First-principles data

HSE06 predicts that RhPt$_{2}$Zn intermetallic (C2/m, No. 12) has a cell volume per atom of 14.3 Å^3/atom.

MS1 predicts that lanthanum iron carbide (LaFe$_{2}$C$_{2}$) (I4/mmm, No. 139) ((001) plane strained biaxially by +4.5%) has a cell volume per atom of 12.8 Å^3/atom.

PBEsol predicts that molybdenum vanadium silicide (MoVSi) (P4/nmm, No. 129) has a cell volume per atom of 13.6 Å^3/atom.

HSE06 gives Pt$_{2}$AuIn intermetallic (P4/mmm, No. 123) a cell volume per atom of 16.7 Å^3/atom.

r²SCAN+rVV10 predicts that FeGa3 (P42/mnm) has a cell volume per atom of 15.4 Å^3/atom. In experiments on it, the volume is 16.07 Å³/atom (diffraction).

r²SCAN+D3(BJ)-ATM predicts that NbPt$_{3}$ intermetallic (Pm-3m, No. 221) has a cell volume per atom of 15.6 Å^3/atom. Experimentally, NbPt3 (P21/m) has a volume of 15.35 Å³/atom (diffraction).

PBEsol gives Be$_{4}$Se$_{3}$O (Amm2, No. 38) a cell volume per atom of 14.6 Å^3/atom.

PET-MAD-S 1.6 (machine-learned potential) predicts that ScCd$_{2}$ intermetallic (P6/mmm, No. 191) has a cell volume per atom of 21.4 Å^3/atom.

SOGGA gives Hg3CdSeTe3 (Pmm2) a cell volume per atom of 32.6 Å^3/atom.

HSE06 predicts that Mg$_{6}$SeTe$_{5}$ (R3, No. 146) ((10-10) plane strained biaxially by +1%) has a cell volume per atom of 32.7 Å^3/atom.

PBEsol predicts that NiPtAs2 (P-3m1) has a cell volume per atom of 15.6 Å^3/atom.

PET-OMat-S (machine-learned potential) predicts that Y$_{3}$Te$_{2}$Se (P-3m1, No. 164) has a cell volume per atom of 27.5 Å^3/atom.

r2SCAN predicts that hexagonal Li3P (P63/mmc) (at 3 GPa) (remark: doubtful) has a cell volume per atom of 13.6 Å^3/atom. Measurements on Li3P (P63/mmc) at ambient pressure find a volume of 14.63 Å³/atom (167 K, diffraction).

Stillinger-Weber (force field) predicts that Zn$_{2}$CdHgS$_{3}$Se (Pm, No. 6) ((001) plane strained biaxially by -1.2%) has a cell volume per atom of 22.8 Å^3/atom.

LDA predicts that Cd$_{5}$ZnS$_{4}$Se$_{2}$ (Pmm2, No. 25) has a cell volume per atom of 24.1 Å^3/atom.

PET-MAD-S 1.6 (machine-learned potential) gives Hg$_{3}$In$_{3}$As$_{2}$PSe$_{3}$ (Cm, No. 8) ((010) plane strained biaxially by +4.5%) a cell volume per atom of 30.0 Å^3/atom.

r²SCAN+SOC predicts that lanthanum molybdenum nitride (LaMoN$_{3}$) (Cmcm, No. 63) has a cell volume per atom of 15.2 Å^3/atom.

SevenNet-l3i5 (machine-learned potential) gives rubidium copper fluoride (Rb$_{2}$CuF$_{5}$) (P4/mmm, No. 123) (remark: not the ground state) a cell volume per atom of 19.1 Å^3/atom.

PET-OMat-S (machine-learned potential) gives copper indium aluminum selenide (CuIn$_{4}$AlSe$_{8}$) (P-42m, No. 111) a cell volume per atom of 28.5 Å^3/atom.

PBEsol predicts that Pb$_{4}$MgS$_{3}$Se$_{2}$ (I4mm, No. 107) has a cell volume per atom of 25.4 Å^3/atom.

PBEsol predicts that KTlH$_{2}$Cl$_{4}$ (I422, No. 97) has a cell volume per atom of 23.4 Å^3/atom.

MACE-MPA-0 (machine-learned potential) gives NaYSSe (R3m, No. 160) a cell volume per atom of 24.7 Å^3/atom.

r2SCAN gives Ir2PtZn4 (Cmmm) a cell volume per atom of 15.0 Å^3/atom.

PET-OMat-S (machine-learned potential) gives Hf$_{2}$NbSn intermetallic (P4/mmm, No. 123) a cell volume per atom of 21.0 Å^3/atom.

r²SCAN+SOC gives LuCuSi (P63mc) (+2% biaxial strain in the (0001) plane) a cell volume per atom of 17.3 Å^3/atom. When unstrained LuCuSi (P63/mmc) is measured, the volume is 17.33 Å³/atom (diffraction).

PBEsol gives SrNiSi2 (R3m) a cell volume per atom of 18.9 Å^3/atom.

PET-OMAD-S (machine-learned potential) gives In (indium metal) (Im-3m, No. 229) a cell volume per atom of 25.8 Å^3/atom. Measurements on In (I4/mmm) find a volume of 26.02 Å³/atom (diffraction).

LDA+U predicts that ZnIn$_{2}$O$_{4}$ (zinc indate) (R3m, No. 160) has a cell volume per atom of 12.5 Å^3/atom.

r2SCAN predicts that HfTiCu intermetallic (I4mm, No. 107) (uniaxially strained by +1.5% along [100]) has a cell volume per atom of 16.9 Å^3/atom.

HSE06+D3(BJ) predicts that ordered W$_{0.25}$Mo$_{0.75}$Se$_{2}$ (P-6m2, No. 187) (uniaxially strained by -1.5% along [11-20]) has a cell volume per atom of 18.7 Å^3/atom.

PET-OMat-S (machine-learned potential) gives La3LuO6 (P3m1) a cell volume per atom of 15.6 Å^3/atom.

r²SCAN+rVV10 gives tetragonal GeP (I4mm) a cell volume per atom of 17.8 Å^3/atom. Experiment gives GeP (C2/m) a volume of 20.75 Å³/atom (90 K, diffraction).